Relaxed structures from a DFT study of Mn on Ti's site in BaTiO3 (P4mm)

They can include metastable forms and reference structures, such as a clean host or a free molecule. Learned potentials proposed many of the starting structures, and made any amorphous part.

A periodic cell (Ba12MnO36Ti11, charge -3, net moment 6 μB), relaxed in HSE06:
60
Lattice="-3.972 -7.944 -4.1134 3.972 -7.944 4.1134 -7.944 3.972 4.1134" pbc="T T T"
Ti -5.939 -5.953 -2.164
O -2.008 -11.941 -1.982
O -3.966 -9.956 -2.003
O -1.995 -8.091 -2.001
O -5.975 -7.942 -1.993
O -7.971 -5.975 -1.981
O -4.115 -5.963 -1.992
Ba -3.984 -7.96 -0.051
O -5.943 -9.923 0.032
Ba -7.971 -3.957 -0.035
Ba -3.957 -3.961 -0.037
O -2.018 -13.896 0.127
O -1.953 -9.946 0.126
O -9.937 -5.997 0.109
O -5.971 -5.922 0.128
O -5.924 -1.992 0.106
O -1.992 -5.963 0.188
O -1.979 -1.971 0.165
Ti -2.002 -9.937 1.946
Ti -5.954 -5.973 1.948
Ti -9.936 -5.95 1.941
Ti -5.985 -1.99 1.943
Ti -1.98 -5.971 1.981
Mn -9.938 -1.99 2.003
Ti -2.006 -1.988 2.027
O -1.993 -11.913 2.114
O 1.977 -11.774 2.116
Ti -5.948 -9.926 2.054
O -3.863 -9.918 2.073
O 0.009 -9.904 2.111
O -1.977 -7.935 2.12
O 1.961 -7.915 2.13
O -5.939 -7.834 2.08
O -7.944 -5.967 2.103
O -0.032 -5.955 2.129
O -3.963 -5.943 2.125
O -5.926 -3.956 2.117
O -1.988 -3.979 2.127
O -7.81 -1.994 2.096
O -3.935 -1.995 2.123
O -5.937 -0.018 2.114
O -5.957 -9.927 3.971
Ba -7.926 -7.962 4.07
Ba -3.99 -7.958 4.09
Ba 0.01 -7.952 4.087
Ba -7.945 -3.968 4.067
Ba -3.955 -3.955 4.094
Ba -0.016 -3.962 4.075
Ba -7.96 0.007 4.076
Ba -3.962 -0.017 4.081
O -1.993 -5.991 4.235
O -5.962 -5.921 4.224
O -5.975 -1.985 4.235
Ti -5.958 -5.968 6.061
Ti -1.965 -5.944 6.066
Ti -5.937 -1.981 6.062
O -3.982 -5.95 6.225
O -1.982 -4.077 6.192
O -4.074 -1.985 6.195
Ba -3.968 -3.965 8.192

A periodic cell (Ba12MnO36Ti11, charge +3), relaxed in DD-RSH-CAM with forces of up to 0.17 eV/Å left:
60
Lattice="-3.972 -7.944 -4.1134 3.972 -7.944 4.1134 -7.944 3.972 4.1134" pbc="T T T"
Ti -6.146 -5.969 -2.166
O -1.996 -7.643 -2.06
O -1.982 -11.915 -2.034
O -3.939 -9.893 -2
O -5.898 -7.891 -1.992
O -7.937 -5.965 -2.008
O -3.632 -5.951 -2.045
Ba -0.06 -7.927 -0.06
Ba -0.028 -11.879 -0.029
Ba -3.951 -7.912 -0.021
Ba -7.904 -3.986 -0.043
Ba -3.941 -3.992 -0.041
O -5.953 -9.913 0.087
O -1.983 -9.922 0.141
O -5.94 -5.941 0.15
O -1.943 -1.992 0.122
O -1.95 -13.895 0.171
O -9.934 -5.94 0.163
O -5.974 -1.997 0.186
O -1.985 -5.958 0.302
Mn -9.933 -1.988 1.716
Ti -6.006 -9.93 1.842
Ti -2.05 -9.933 1.944
Ti -9.908 -6.137 1.935
Ti -5.937 -5.962 1.944
Ti -1.873 -2.014 1.927
Ti -2.004 -5.976 2.013
Ti -5.753 -1.993 1.959
O -5.972 -11.913 2.109
O -1.939 -11.947 2.132
O 0.07 -9.959 2.135
O -7.921 -9.922 2.084
O -3.954 -9.942 2.104
O -5.962 -7.941 2.102
O 1.995 -7.938 2.092
O 0.063 -5.956 2.146
O -8 -5.93 2.118
O -3.999 -5.947 2.149
O -5.992 -3.944 2.139
O -1.95 -3.915 2.141
O -8.282 -2 2.06
O -3.961 -1.976 2.084
O -9.92 -0.308 2.059
O -5.998 -0.037 2.138
O -1.972 -7.976 2.157
Ba -7.983 -0.048 4.046
Ba -3.957 -7.93 4.055
Ba -0.022 -7.942 4.079
Ba -3.975 -3.978 4.057
Ba -0.018 -3.982 4.104
Ba -3.953 0.003 4.065
O -5.961 -9.929 4.22
O -5.989 -1.99 4.24
O -5.966 -5.979 4.299
O -2.014 -5.969 4.293
Ti -6.001 -1.99 6.027
Ti -2.102 -5.962 6.077
Ti -6.016 -5.782 6.066
O -3.984 -5.987 6.244
Ba -3.995 -3.977 8.186

A periodic cell (Ba12MnO36Ti11, charge +3, net moment 4 μB), relaxed in DD-RSH-CAM with forces of up to 0.11 eV/Å left:
60
Lattice="-3.972 -7.944 -4.1134 3.972 -7.944 4.1134 -7.944 3.972 4.1134" pbc="T T T"
Ti -6.087 -5.984 -2.2
Mn -2.082 -5.957 -2.052
O -1.98 -11.931 -2.033
O -3.95 -9.906 -2.007
O -5.923 -7.913 -2.005
O -2.061 -7.86 -1.973
O -7.913 -5.96 -2.024
O -3.846 -5.956 -1.989
O -2.035 -4.044 -1.98
Ba -7.943 -3.986 -0.079
Ba -4.029 -7.963 0.037
Ba -0.007 -8.004 0.004
Ba -4.009 -3.95 0.019
O -1.989 -13.901 0.134
O -1.987 -9.955 0.133
O -5.96 -9.932 0.131
O -1.949 -5.952 0.065
O -1.948 -1.959 0.129
O -9.932 -5.968 0.165
O -5.96 -5.939 0.168
O -6.003 -1.98 0.214
Ti -6.025 -9.956 1.891
Ti -2.061 -9.998 1.912
Ti -9.9 -6.122 1.942
Ti -1.992 -5.985 1.881
Ti -5.939 -5.941 1.943
Ti -1.888 -1.979 1.908
Ti -5.777 -1.977 1.989
O -5.968 -11.911 2.109
O -1.957 -11.915 2.116
O 0.086 -9.956 2.117
O -7.923 -9.926 2.087
O -3.931 -9.935 2.093
O -5.965 -7.928 2.11
O -1.959 -7.907 2.076
O 1.999 -7.926 2.078
O 0.039 -5.957 2.069
O -8.015 -5.898 2.119
O -3.947 -5.95 2.068
O -5.953 -3.959 2.139
O -1.954 -3.951 2.07
O -8.094 -1.986 2.143
O -3.966 -1.972 2.088
O -5.958 -0.004 2.138
Ba -3.963 -7.939 4.006
Ba -3.934 -3.986 4.039
Ba -7.93 -7.969 4.06
Ba -0.032 -7.937 4.052
Ba -0.048 -4.001 4.07
Ba -7.932 0.04 4.113
Ba -3.932 0.011 4.061
O -5.987 -1.984 4.218
O -1.999 -5.971 4.269
O -5.945 -5.946 4.264
O -5.882 -9.929 4.411
Ti -2.072 -5.992 6.047
Ti -5.992 -5.801 6.046
Ti -5.998 -1.992 6.009
O -3.988 -6.009 6.223
Ba -3.952 -3.935 8.166

A periodic cell (Ba12MnO36Ti11, charge +1, net moment 2 μB), relaxed in DD-RSH-CAM with forces of up to 0.16 eV/Å left:
60
Lattice="-3.972 -7.944 -4.1134 3.972 -7.944 4.1134 -7.944 3.972 4.1134" pbc="T T T"
Ti -6.14 -5.961 -2.17
O -1.979 -11.866 -2.015
O -3.974 -9.916 -1.999
O -5.905 -7.892 -1.985
O -2.011 -7.85 -1.997
O -7.938 -5.949 -2.012
O -3.836 -5.949 -1.994
O -1.999 -4.002 -1.993
Ba -3.968 -7.964 0.001
Ba -3.966 -3.953 0.012
Ba -7.982 -3.936 -0.012
O -1.987 -13.895 0.15
O -5.962 -9.926 0.124
O -5.957 -5.954 0.128
O -1.972 -5.951 0.15
O -5.95 -1.988 0.142
O -1.972 -9.936 0.152
O -9.934 -5.946 0.154
O -1.973 -1.972 0.161
Ti -6.01 -9.952 1.898
Ti -2.026 -9.947 1.934
Ti -9.929 -6.011 1.932
Ti -5.987 -5.967 1.912
Ti -2.027 -5.983 1.936
Ti -5.912 -1.99 1.929
Ti -1.936 -2 1.939
Mn -9.809 -1.991 2.001
O -1.921 -11.952 2.126
O -5.951 -11.899 2.096
O -7.901 -9.92 2.106
O -3.923 -9.947 2.09
O 0.044 -9.933 2.117
O -5.944 -7.938 2.096
O -1.971 -7.94 2.107
O 1.999 -7.93 2.102
O -3.946 -5.96 2.088
O 0.034 -5.951 2.114
O -7.936 -5.946 2.094
O -5.953 -3.972 2.106
O -1.981 -3.941 2.111
O -7.972 -1.984 2.105
O -4.008 -1.966 2.098
O -5.962 0.014 2.106
Ba -7.942 -7.959 4.046
Ba -4.003 -7.976 4.07
Ba -0.01 -7.951 4.056
Ba -7.965 -3.975 4.055
Ba -4 -3.983 4.052
Ba -0.018 -3.98 4.052
Ba -7.954 -0.019 4.063
Ba -3.996 -0.018 4.071
O -2 -5.957 4.246
O -5.92 -9.92 4.323
O -5.965 -5.97 4.266
O -5.963 -1.987 4.264
Ti -6.022 -5.992 6.044
Ti -2.091 -5.975 6.034
Ti -6.022 -2.043 6.048
O -3.95 -5.958 6.219
Ba -3.959 -3.96 8.174

A periodic cell (Ba12MnO36Ti11, net moment 3 μB), relaxed in DD-RSH-CAM with forces of up to 0.15 eV/Å left:
60
Lattice="-3.972 -7.944 -4.1134 3.972 -7.944 4.1134 -7.944 3.972 4.1134" pbc="T T T"
Ti -6.041 -5.97 -2.172
O -1.963 -11.864 -2.003
O -3.935 -9.921 -2.004
O -5.94 -7.929 -2.002
O -1.961 -7.851 -2.001
O -7.877 -5.95 -2.014
O -3.861 -5.943 -2.003
O -1.959 -3.953 -1.996
Ba -3.98 -7.934 -0.079
Ba -3.991 -3.988 -0.062
Ba -7.997 -3.954 -0.019
O -1.975 -13.895 0.146
O -5.958 -9.93 0.12
O -1.979 -9.924 0.136
O -9.919 -5.953 0.15
O -5.954 -5.956 0.137
O -1.972 -5.949 0.129
O -5.961 -1.983 0.149
O -1.978 -1.982 0.144
Ti -2.058 -9.953 1.924
Ti -6.021 -9.948 1.902
Ti -9.978 -6.037 1.942
Ti -6.025 -5.982 1.923
Ti -2.058 -5.987 1.93
Ti -6.007 -2.009 1.934
Ti -2.033 -2.006 1.931
Mn -9.946 -2.006 2.013
O -5.929 -11.892 2.103
O -1.961 -11.894 2.108
O -7.888 -9.919 2.104
O -3.931 -9.923 2.095
O 0.05 -9.922 2.113
O -5.936 -7.934 2.102
O -1.964 -7.925 2.102
O 2.013 -7.918 2.119
O -3.925 -5.954 2.094
O 0.057 -5.95 2.111
O -7.902 -5.948 2.107
O -5.943 -3.962 2.11
O -1.97 -3.956 2.106
O -7.919 -1.973 2.11
O -3.949 -1.981 2.1
O -5.938 0.022 2.113
Ba -7.923 -11.887 4.119
Ba -7.934 -7.99 4.098
Ba -4.015 -7.973 4.079
Ba -0.028 -7.953 4.068
Ba -7.971 -3.978 4.051
Ba -4.001 -3.985 4.06
Ba -0.027 -3.986 4.062
Ba -7.965 -0.019 4.065
Ba -3.998 -0.012 4.061
O -5.937 -9.917 4.321
O -5.948 -5.96 4.27
O -1.986 -5.954 4.253
O -5.949 -1.989 4.264
Ti -2.076 -5.976 6.046
Ti -6.029 -6.007 6.058
Ti -6.019 -2.065 6.055
O -3.918 -5.946 6.227

A periodic cell (Ba12MnO36Ti11, charge -1, net moment 4 μB), relaxed in DD-RSH-CAM with forces of up to 0.14 eV/Å left:
60
Lattice="-3.972 -7.944 -4.1134 3.972 -7.944 4.1134 -7.944 3.972 4.1134" pbc="T T T"
Ti -5.98 -5.947 -2.17
Mn -2.026 -5.968 -2.078
O -1.996 -11.891 -1.994
O -3.95 -9.926 -1.995
O -5.976 -7.93 -1.991
O -2.004 -7.929 -2.026
O -7.951 -5.959 -2.002
O -3.984 -5.957 -2.023
O -2.008 -3.971 -2.013
Ba -4.022 -7.952 -0.036
Ba -0.049 -7.942 -0.039
Ba -8.008 -3.957 -0.044
Ba -3.996 -3.967 -0.031
Ba -0.056 -3.961 -0.021
O -5.979 -9.92 0.062
O -1.973 -9.916 0.141
O -9.951 -5.959 0.144
O -5.972 -5.923 0.14
O -2.004 -13.894 0.151
O -2.006 -5.958 0.232
O -5.984 -1.992 0.154
O -2.005 -1.997 0.194
Ti -2.047 -9.919 1.937
Ti -9.995 -5.958 1.941
Ti -6.022 -5.956 1.93
Ti -6.043 -1.989 1.942
Ti -2.055 -5.957 1.997
Ti -2.063 -1.986 2.034
O -1.993 -11.912 2.116
Ti -6.045 -9.931 2.057
O -3.934 -9.93 2.06
O 0.013 -9.929 2.131
O -1.993 -7.959 2.145
O -5.977 -7.902 2.064
O 1.971 -7.925 2.129
O -3.983 -5.955 2.143
O 0.003 -5.954 2.148
O -7.932 -5.943 2.111
O -5.978 -3.954 2.129
O -7.975 -1.985 2.085
O -3.991 -1.985 2.121
O -5.983 -0.013 2.126
O -2.006 -3.979 2.153
O -5.978 -9.925 3.922
Ba -7.967 -7.962 4.083
Ba -4.04 -7.966 4.079
Ba -0.017 -7.958 4.096
Ba 3.941 -7.939 4.101
Ba -4.008 -3.956 4.099
Ba -0.049 -3.949 4.095
Ba -4.002 -0.009 4.084
O -5.987 -5.953 4.28
O -2.015 -5.99 4.258
O -6.023 -1.983 4.265
Ti -6.015 -5.993 6.067
Ti -2.038 -5.964 6.053
Ti -6.034 -2.003 6.061
O -3.978 -5.965 6.237
O -2.01 -4.006 6.176
O -4.002 -1.979 6.173

A periodic cell (Ba12MnO36Ti11, charge -2, net moment 5 μB), relaxed in DD-RSH-CAM with forces of up to 0.11 eV/Å left:
60
Lattice="-3.972 -7.944 -4.1134 3.972 -7.944 4.1134 -7.944 3.972 4.1134" pbc="T T T"
Ti -5.944 -5.968 -2.172
O -1.981 -11.955 -1.981
O -3.961 -9.965 -2.002
O -1.98 -8.108 -2.004
O -5.982 -7.938 -1.993
O -7.989 -5.942 -1.985
O -4.131 -5.949 -1.998
Ba -3.989 -7.965 -0.039
Ba -7.969 -3.963 -0.038
Ba -3.964 -3.969 -0.049
O -2.016 -13.898 0.132
O -5.947 -9.92 0.088
O -1.964 -9.945 0.146
O -9.937 -5.994 0.118
O -5.972 -5.936 0.144
O -5.923 -1.99 0.115
O -1.99 -5.961 0.2
O -1.98 -1.97 0.179
Ti -1.987 -9.943 1.944
Ti -9.954 -5.954 1.933
Ti -5.968 -5.966 1.939
Ti -5.98 -2.003 1.928
Ti -5.962 -9.946 2.05
Ti -1.995 -5.975 1.971
Mn -9.936 -1.99 1.999
Ti -2.013 -1.999 2.002
O -5.95 -11.926 2.074
O -2.013 -11.886 2.122
O 1.991 -11.752 2.117
O -7.959 -9.927 2.076
O -3.943 -9.916 2.074
O -0.008 -9.892 2.104
O -5.942 -7.91 2.077
O -1.993 -7.943 2.129
O 1.988 -7.901 2.136
O -7.912 -5.987 2.113
O -3.971 -5.964 2.128
O -0.012 -5.96 2.118
O -5.922 -3.973 2.105
O -1.99 -3.98 2.129
O -7.789 -1.986 2.104
O -3.933 -1.993 2.126
O -5.932 0.013 2.101
O -5.955 -9.925 3.942
Ba -7.931 -7.963 4.072
Ba -3.992 -7.96 4.075
Ba 0.009 -7.952 4.077
Ba -7.95 -3.975 4.059
Ba -3.957 -3.957 4.093
Ba -0.015 -3.957 4.086
Ba -7.957 0.01 4.067
Ba -3.961 -0.017 4.089
O -1.988 -5.975 4.249
O -5.959 -5.919 4.235
O -5.963 -1.985 4.257
Ti -5.958 -5.964 6.046
Ti -1.975 -5.978 6.056
Ti -5.966 -1.984 6.059
O -3.96 -5.922 6.226
Ba -3.966 -3.964 8.192

A periodic cell (Ba12MnO36Ti11, charge -3), relaxed in DD-RSH-CAM with forces of up to 0.12 eV/Å left:
60
Lattice="-3.972 -7.944 -4.1134 3.972 -7.944 4.1134 -7.944 3.972 4.1134" pbc="T T T"
Ti -5.914 -5.948 -2.165
O -1.985 -11.967 -1.998
O -3.964 -9.963 -2.017
O -1.984 -8.103 -2.039
O -5.984 -7.941 -2.008
Mn -1.988 -5.957 -2.046
O -8.005 -5.941 -1.991
O -4.129 -5.946 -2.021
Ba -3.973 -7.944 -0.069
Ba -3.945 -3.98 -0.071
O -5.948 -9.923 0.025
Ba -7.994 -3.93 -0.008
O -2.017 -13.889 0.123
O -1.964 -9.943 0.125
O -9.935 -5.993 0.101
O -5.977 -5.932 0.129
O -5.93 -1.988 0.091
O -1.98 -1.97 0.143
O -1.998 -5.968 0.167
Ti -1.978 -9.932 1.941
Ti -5.968 -5.955 1.943
Ti -1.997 -5.969 1.939
Ti -9.951 -5.925 1.939
Ti -6.009 -1.988 1.926
Ti -2.021 -1.985 2.017
O -2.019 -11.883 2.111
O 1.987 -11.755 2.083
Ti -5.948 -9.931 2.074
O -3.953 -9.915 2.052
O -0.027 -9.898 2.094
O -1.998 -7.952 2.11
O -5.944 -7.913 2.058
O 1.985 -7.885 2.122
O -7.908 -5.987 2.104
O -3.972 -5.97 2.112
O -0.019 -5.962 2.098
O -5.923 -3.984 2.094
O -1.992 -3.989 2.105
O -7.794 -1.991 2.068
O -3.925 -1.997 2.105
O -5.936 0.005 2.092
O -5.956 -9.925 3.913
Ba -7.962 -3.955 4.031
Ba -7.977 -0.002 4.043
Ba -7.917 -11.883 4.11
Ba -7.897 -7.982 4.103
Ba -4.017 -7.979 4.103
Ba 0.019 -7.949 4.07
Ba -3.96 -3.96 4.09
Ba -0.011 -3.954 4.072
Ba -3.962 -0.013 4.087
O -1.992 -5.978 4.245
O -5.959 -5.918 4.218
O -5.965 -1.985 4.231
Ti -5.957 -1.981 6.049
Ti -5.94 -5.987 6.068
Ti -1.958 -5.963 6.06
O -3.968 -5.923 6.22
O -1.985 -3.981 6.171
O -3.988 -1.979 6.17

A periodic cell (Ba12MnO36Ti11, charge -3, net moment 6 μB), relaxed in DD-RSH-CAM with forces of up to 0.15 eV/Å left:
60
Lattice="-3.972 -7.944 -4.1134 3.972 -7.944 4.1134 -7.944 3.972 4.1134" pbc="T T T"
Ti -5.947 -5.955 -2.163
O -2.008 -11.942 -1.98
O -3.966 -9.959 -2.003
O -1.996 -8.11 -2.004
O -5.976 -7.943 -1.991
O -7.977 -5.976 -1.983
O -4.135 -5.965 -1.994
O -5.941 -9.922 0.013
Ba -3.978 -7.955 -0.043
Ba -7.973 -3.954 -0.043
Ba -3.952 -3.962 -0.038
O -2.023 -13.898 0.136
O -1.948 -9.947 0.129
O -9.94 -6.005 0.118
O -5.973 -5.919 0.13
O -5.917 -1.993 0.114
O -1.99 -5.961 0.202
O -1.976 -1.97 0.173
Ti -1.992 -9.936 1.942
Ti -9.938 -5.957 1.941
Ti -5.957 -5.963 1.94
Ti -5.974 -1.989 1.94
Ti -5.952 -9.928 2.044
Ti -1.98 -5.968 1.983
Mn -9.937 -1.991 1.996
Ti -2.001 -1.988 2.031
O -1.994 -11.91 2.114
O 1.978 -11.755 2.114
O -3.848 -9.918 2.071
O 0.006 -9.902 2.113
O -1.974 -7.936 2.122
O 1.962 -7.913 2.133
O -5.941 -7.818 2.077
O -7.938 -5.967 2.101
O -0.038 -5.952 2.134
O -3.965 -5.941 2.127
O -5.925 -3.957 2.116
O -1.985 -3.98 2.131
O -7.79 -1.994 2.094
O -3.933 -1.995 2.124
O -5.935 -0.019 2.113
O -5.958 -9.928 3.962
Ba -7.923 -7.962 4.068
Ba -3.994 -7.961 4.074
Ba 0.015 -7.955 4.088
Ba -7.948 -3.967 4.065
Ba -3.958 -3.953 4.09
Ba -0.011 -3.96 4.084
Ba -7.964 0.004 4.072
Ba -3.962 -0.018 4.082
O -1.994 -5.994 4.238
O -5.962 -5.913 4.237
O -5.978 -1.984 4.247
Ti -5.959 -5.961 6.061
Ti -1.971 -5.952 6.06
Ti -5.946 -1.983 6.064
O -3.981 -5.949 6.223
O -1.984 -4.094 6.188
O -4.091 -1.984 6.193
Ba -3.968 -3.962 8.19

A periodic cell (Ba12MnO36Ti11, charge +3, net moment 4 μB), relaxed in HSE06 with forces of up to 0.16 eV/Å left:
60
Lattice="-3.972 -7.944 -4.1134 3.972 -7.944 4.1134 -7.944 3.972 4.1134" pbc="T T T"
Ti -6.087 -5.988 -2.19
Mn -2.025 -5.955 -2.097
O -1.979 -11.915 -2.027
O -3.954 -9.901 -1.999
O -5.917 -7.911 -1.992
O -2.044 -7.855 -1.987
O -7.913 -5.958 -2.017
O -3.818 -5.965 -1.992
O -2.022 -4.034 -1.992
Ba -7.959 -3.979 -0.067
Ba -4.004 -7.965 0.027
Ba -0.009 -7.994 -0.005
Ba -3.992 -3.962 0.014
O -1.981 -13.9 0.132
O -1.983 -9.952 0.129
O -5.965 -9.929 0.131
O -9.937 -5.963 0.149
O -1.942 -5.951 0.066
O -1.958 -1.963 0.133
O -5.956 -5.938 0.15
O -6.028 -1.981 0.209
Ti -6.025 -9.958 1.905
Ti -2.061 -10.004 1.917
Ti -9.907 -6.093 1.936
Ti -1.993 -5.992 1.895
Ti -5.941 -5.94 1.939
Ti -1.892 -1.988 1.918
Ti -5.795 -1.984 1.997
O -5.971 -11.911 2.107
O -1.944 -11.92 2.124
O 0.074 -9.965 2.129
O -7.929 -9.928 2.088
O -3.931 -9.935 2.095
O -5.971 -7.915 2.103
O -1.95 -7.909 2.087
O 1.996 -7.938 2.085
O -3.946 -5.951 2.069
O 0.041 -5.952 2.085
O -8.01 -5.887 2.109
O -5.957 -3.958 2.14
O -1.956 -3.946 2.083
O -8.084 -1.978 2.142
O -3.977 -1.971 2.092
O -5.962 0 2.14
Ba -3.982 -7.943 4.013
Ba -3.945 -3.991 4.045
Ba -7.928 -7.965 4.061
Ba -0.028 -7.94 4.061
Ba -0.043 -3.998 4.076
Ba -7.939 0.033 4.109
Ba -3.947 0.008 4.07
O -5.987 -1.984 4.217
O -1.998 -5.971 4.258
O -5.953 -5.947 4.255
O -5.915 -9.925 4.36
Ti -2.068 -5.999 6.047
Ti -5.989 -5.83 6.045
Ti -6.004 -1.992 6.02
O -3.986 -6.013 6.222
Ba -3.954 -3.945 8.174

A periodic cell (Ba12MnO36Ti11, charge +3, net moment 6 μB), relaxed in HSE06 with forces of up to 0.16 eV/Å left:
60
Lattice="-3.972 -7.944 -4.1134 3.972 -7.944 4.1134 -7.944 3.972 4.1134" pbc="T T T"
Ti -6.065 -6.007 -2.194
O -1.97 -11.914 -2.018
O -3.949 -9.896 -2
O -5.936 -7.923 -2.001
O -7.908 -5.965 -2.025
O -3.87 -5.991 -1.986
O -2.011 -4.03 -1.95
O -2.047 -7.853 -1.94
Mn -2.051 -5.96 -1.93
Ba -7.937 -3.997 -0.056
Ba -4.025 -7.968 0.034
Ba -4.01 -3.968 0.014
O -1.975 -13.906 0.13
O -1.979 -9.951 0.142
O -5.972 -9.934 0.09
O -1.985 -5.948 0.064
O -5.959 -1.974 0.129
O -1.946 -1.96 0.121
O -9.931 -5.96 0.154
O -5.97 -5.947 0.162
Ti -6.012 -9.966 1.856
Ti -2.061 -10.013 1.933
Ti -9.909 -6.1 1.941
Ti -5.962 -5.964 1.946
Ti -2.018 -5.998 1.916
Ti -5.823 -1.99 1.922
Ti -1.901 -2.004 1.907
O -8.155 -1.948 2.013
O -5.951 -11.892 2.109
O -1.954 -11.914 2.12
O 0.097 -9.981 2.117
O -7.894 -9.923 2.128
O -3.944 -9.927 2.104
O -5.966 -7.922 2.119
O -1.954 -7.887 2.084
O 2.007 -7.935 2.086
O -8.003 -5.893 2.121
O -3.95 -5.937 2.075
O 0.042 -5.946 2.074
O -5.985 -3.938 2.116
O -1.959 -3.942 2.077
O -3.998 -1.976 2.071
O -5.971 0.005 2.107
Ba -3.956 -7.931 4.031
Ba -3.964 -3.981 4.035
Ba -7.943 -7.949 4.078
Ba -0.013 -7.941 4.053
Ba -7.949 -3.992 4.099
Ba -0.024 -4.005 4.073
Ba -7.932 0.008 4.089
Ba -3.964 0.001 4.053
O -1.994 -5.958 4.241
O -5.943 -5.946 4.248
O -5.973 -1.979 4.237
O -5.848 -9.925 4.484
Ti -2.054 -5.996 6.037
Ti -5.972 -5.822 6.041
Ti -6.002 -1.991 6.033
O -3.965 -5.995 6.216
Ba -3.957 -3.964 8.178

A periodic cell (Ba12MnO36Ti11, charge +2, net moment 5 μB), relaxed in HSE06 with forces of up to 0.21 eV/Å left:
60
Lattice="-3.972 -7.944 -4.1134 3.972 -7.944 4.1134 -7.944 3.972 4.1134" pbc="T T T"
Ti -6.099 -5.986 -2.184
O -1.968 -11.883 -1.999
O -3.975 -9.921 -1.984
O -5.92 -7.909 -1.99
O -2.064 -7.832 -2.011
O -3.892 -5.996 -2.002
O -7.922 -5.949 -2.014
Ba -3.989 -7.979 0.013
Ba -7.958 -3.963 -0.025
Ba -3.966 -3.977 0.011
O -1.996 -13.905 0.125
O -1.962 -9.933 0.14
O -1.989 -5.957 0.147
O -5.937 -1.973 0.115
O -1.949 -1.984 0.141
O -5.965 -9.924 0.155
O -9.93 -5.956 0.166
O -5.963 -5.947 0.151
Ti -6.053 -10.013 1.948
Ti -2.045 -9.967 1.948
Ti -9.92 -6.044 1.949
Ti -5.991 -6.023 1.944
Ti -2.042 -5.997 1.933
Mn -9.902 -2.041 1.948
Ti -5.834 -1.998 1.92
Ti -1.898 -2.015 1.931
O -1.897 -11.959 2.123
O -5.953 -11.896 2.108
O 0.125 -10.008 2.121
O -7.909 -9.922 2.108
O -3.887 -9.946 2.104
O -5.957 -7.884 2.116
O -1.94 -7.936 2.103
O 2 -7.943 2.089
O -7.965 -5.914 2.117
O -3.956 -5.938 2.1
O 0.047 -5.94 2.11
O -6.008 -3.868 2.111
O -1.975 -3.934 2.112
O -3.999 -1.961 2.087
O -8.096 -1.866 2.081
O -9.872 -0.127 2.095
O -5.964 0.025 2.114
Ba -3.988 -7.979 4.042
Ba -3.981 -3.968 4.034
Ba -0.01 -7.956 4.057
Ba -7.944 -7.949 4.07
Ba -7.982 -3.956 4.058
Ba -0.035 -3.977 4.087
Ba -7.942 -0.004 4.102
Ba -3.973 -0.017 4.064
O -1.996 -5.965 4.245
O -5.938 -5.935 4.238
O -5.968 -9.946 4.274
O -5.97 -1.962 4.258
Ti -2.077 -6.019 6.033
Ti -5.979 -5.827 6.03
Ti -6.031 -1.977 6.051
O -3.951 -5.975 6.224
Ba -3.962 -3.966 8.192

A periodic cell (Ba12MnO36Ti11, charge +1, net moment 2 μB), relaxed in HSE06:
60
Lattice="-3.972 -7.944 -4.1134 3.972 -7.944 4.1134 -7.944 3.972 4.1134" pbc="T T T"
Ti -6.119 -5.962 -2.171
O -1.978 -11.863 -2.009
O -3.976 -9.917 -1.997
O -5.901 -7.892 -1.989
O -2.018 -7.844 -1.999
O -7.926 -5.952 -2.014
O -3.838 -5.95 -1.997
O -1.998 -3.997 -1.996
Ba -3.974 -7.96 -0.005
Ba -3.968 -3.961 0.002
Ba -7.982 -3.942 -0.01
O -1.991 -13.895 0.135
O -5.962 -9.925 0.125
O -1.974 -9.933 0.138
O -5.954 -5.953 0.126
O -9.932 -5.948 0.142
O -1.971 -5.949 0.133
O -5.951 -1.987 0.138
O -1.974 -1.974 0.147
Ti -6.019 -9.954 1.911
Ti -2.03 -9.949 1.934
Ti -9.934 -6.021 1.932
Ti -5.994 -5.97 1.92
Ti -2.035 -5.988 1.935
Ti -5.908 -1.994 1.932
Ti -1.934 -2.007 1.936
Mn -9.826 -1.992 1.993
O -5.947 -11.898 2.106
O -1.908 -11.948 2.121
O -7.902 -9.919 2.108
O -3.915 -9.947 2.095
O 0.043 -9.926 2.118
O -5.939 -7.933 2.103
O -1.967 -7.936 2.103
O 2.001 -7.928 2.108
O -3.943 -5.954 2.093
O -7.938 -5.943 2.099
O 0.032 -5.949 2.112
O -5.951 -3.966 2.111
O -1.981 -3.941 2.108
O -7.985 -1.983 2.105
O -3.998 -1.965 2.098
O -5.963 0.012 2.112
Ba -7.937 -7.968 4.055
Ba -4.005 -7.975 4.076
Ba -0.019 -7.954 4.06
Ba -7.966 -3.976 4.052
Ba -3.997 -3.983 4.06
Ba -0.028 -3.978 4.06
Ba -7.953 -0.021 4.065
Ba -3.993 -0.016 4.073
O -1.998 -5.957 4.244
O -5.924 -9.916 4.324
O -5.961 -5.965 4.255
O -5.964 -1.986 4.256
Ti -6.029 -5.996 6.044
Ti -2.089 -5.978 6.041
Ti -6.022 -2.052 6.055
O -3.949 -5.956 6.224
Ba -3.955 -3.954 8.188
